Simulation summary

| Compound | Space group | Functional | Cell volume per atom [Å3/atom] | experimental value |
|---|---|---|---|---|
| PaCo2Si2 | I4/mmm | r2SCAN | 14.5 | - |
| post-perovskite MgGeO3 | Cmcm | PBE0 | 9.1 | MgGeO3 (C2/c): volume = 10.88 Å³/atom (293 K, diffraction) |
| Zr2NTe2 | P-3m1, #164 | vdW-DF-cx | 20.8 | - |
| Sn4Ge2SbAs3 | P3m1, #156 | r2SCAN | 29.9 | - |
| LiVMoO6 | Ama2, #40 | PBE | 30.7 | - |
| NbMnNi2 | Fm-3m, #225 | r2SCAN | 13.4 | - |
| Ca2NiIrO6 | P21/c | r2SCAN+U | 11.3 | - |
| Cs2AuAs | Cmcm, #63 | r2SCAN | 37.0 | - |
| Ba2LuBeO3(BO3) | R3m, #160 | r2SCAN | 13.8 | - |
| Mn2Ru(CN)6 | P-31m, #162 | r2SCAN | 14.1 | - |
| Al2Si5O13 | C2 | r2SCAN+D4 | 13.1 | - |
| Li2TiSiO5 | P-1, #2 | PBEsol | 9.9 | - |